| Crystal | Symmetry | System | Theory | Remark | Result | experimental value |
|---|---|---|---|---|---|---|
| UV2O6 | P-31m | - | PBEsol | doubtful | theoretical band gap 0.00 eV | - |
| Ni2CuAl5 | R3m | neutral Al vacancy (site 2 of 5), 32-atom cell | HISS | - | density of states within about 0.4 eV of the Fermi level 0.312 states/eV per atom | - |
| Mg3La3PdIn2 | P-62m | - | MACE-MPA-0 (machine-learned potential) | without LO-TO splitting | highest zone-center phonon 224 cm-1 | - |
| MnPt3O8 | - | neutral O vacancy (next to 1 Mn and 2 Pt) in a sheet, 36-atom cell | HISS | not the ground state | electron affinity 7.01 eV | - |
| corundum-type indium oxide(0001) slab | - | slab thickness = 4.9 Å | PBEsol | - | surface energy 1.25 J/m2 | - |
| HfZr3NbN5 | I4mm | - | PET-OMAD-S (machine-learned potential) | - | lowest optical phonon at the zone centre (negative if imaginary) 91.16 cm⁻¹ | - |
| Cs5AgBr4 | I4/mmm | (110) surface, 7.2 Å film | r2SCAN | - | surface energy 0.09 J/m2 | - |
| Pt2Ni3Al5 | P4/mmm | - | optPBE-vdW | doubtful: it includes the strain energy of another functional's geometry | formation energy -0.75 eV/atom | - |
| ordered AlP0.8Sb0.2 | Cm | - | PBEsol | - | longitudinal speed of sound in a polycrystal 6.808 km/s; transverse speed of sound in a polycrystal 3.790 km/s; elastic Debye temperature 448.9 K | - |
| Ga5NP3As(11-20) slab | R3m | slab thickness = 3.8 Å | r2SCAN+D3(BJ) | - | ionization potential 5.92 eV | - |
| Hf4Se | I-42d | - | PBEsol | - | formation energy -0.46 eV/atom | - |
| iron platinum | C2/m | - | OFR2 | - | magnetic moment 1.64 μB/atom | FePt (P4/mmm): saturation moment per atom = 1.7 μB (magnetization) |
| Cr4BC | Fdd2 | - | PBEsol | - | formation energy -0.24 eV/atom | - |
| BaSbAs | P3m1 | - | PBEsol | - | lowest optical phonon at the zone centre (negative if imaginary) 78.58 cm⁻¹ | - |
| Pb3S2Se | Immm | (100) surface, 8.4 Å film | HSE06 | - | theoretical smallest direct gap 2.005 eV | - |
| GeSi2O6 | C2/c | (001) surface, 9.0 Å film | HISS | - | theoretical band gap 5.14 eV | - |
| LaScIn | P4/nmm | - | MS-PBEl | - | theoretical band gap 0.00 eV | - |
| Ga3NPSb | Imm2 | - | HSE06 | - | theoretical band gap 0.00 eV | - |
| SrPd2InSi | P4/nmm | Ca substitutional on Sr (Ca_Sr), x_Ca = 25% | MS-B86bl | - | density of states within about 0.4 eV of the Fermi level 0.502 states/eV per atom | - |
| La2Ir6Zn | P-3m1 | - | PET-OMAD-S (machine-learned potential) | - | volume 18.2 Å³/atom | - |
| ZnInPS | R3m | - | PBEsol | - | volume 22.5 Å³/atom | - |
| NaAg2Cl3(100) slab | I4/mmm | slab thickness = 7.8 Å | HSE06 | - | mean distance to the nearest neighbour 2.674 Å; distance between the film's outermost nuclei 6.214 Å; shortest distance between two atoms 2.606 Å | - |
| NiNbO4 | C2/m | (001) surface, 12.2 Å film | PBEsol | - | theoretical band gap 0.00 eV | - |
| Hf6Sb2As(10-10) slab | P-62m | slab thickness = 19.4 Å | PBEsol | doubtful: the cells may differ in a second way, such as a distortion that only some of them made, so their differences needn't come from the stated change | density of states within about 0.2 eV of the Fermi level 0.698 states/eV per atom | - |